Within GW (G0W0 from PBE), ZnTe (F-43m) (+1.6% biaxial strain in the (001) plane) is found to have a computed energy band gap of 2.10 eV. Experimentally, unstrained ZnTe (F-43m) has a band gap of 2.26 eV. Within HSE06@PBE, sinoite (disilicon dinitride oxide) ((001) plane strained biaxially by -1.2%) is found to have a computed energy band gap of 6.70 eV.